Calculated properties

## Magnéli phase V<sub>5</sub>O<sub>9</sub>
r2SCAN+rVV10 results
formation energy: -2.72 eV/atom
experiment: formation enthalpy = -3393 kJ/mol, or -2.512 eV/atom (powder, 298.15 K, combustion calorimetry)

## orthorhombic alpha-copper(I) thiocyanate
r2SCAN+D4 results
a-axis lattice constant: 6.531 Å
lattice parameter b: 10.952 Å
length of lattice vector c: 7.085 Å
experiment: a = 6.662, b = 10.994, c = 7.224 Å (diffraction, on the paper's own axes)

## russellite bismuth tungstate
DFT (PBEsol) results
calculated bandgap energy: 2.03 eV

## cadmium indium sulfide (Fd-3m)
DFT (PBE) results
high-frequency dielectric constant: 7.30
experiment: electronic permittivity = 6.5

## CdMoTeO6 (P-421m)
DFT (PBEsol) results
formation energy: -1.55 eV/atom

## CaTaO2N (Pmc21)
revPBE results
formation energy: -2.23 eV/atom

## chromium germanium carbide MAX phase (P6<sub>3</sub>/mmc)
DFT (LDA) results
G<sub>iso</sub>: 95.6 GPa
isotropic Young's modulus: 253 GPa
effective isotropic Poisson ratio: 0.321
second-order elastic constant C<sub>11</sub>: 352 GPa
second-order elastic constant C<sub>12</sub>: 174 GPa
second-order elastic constant C<sub>13</sub>: 168 GPa
experiment: shear modulus = 80 GPa (ultrasound), Young's modulus = 208 GPa (211 MAX phase), Poisson's ratio = 0.29 (211 MAX phase)

## Ge3 Na1 P3 (Pmc2<sub>1</sub>)
r2SCAN+D3 results
a-axis lattice constant: 3.613 Å
lattice parameter b: 8.279 Å
length of lattice vector c: 10.333 Å
experiment: a = 3.628, b = 8.407, c = 10.332 Å (93 K, diffraction, on the paper's own axes)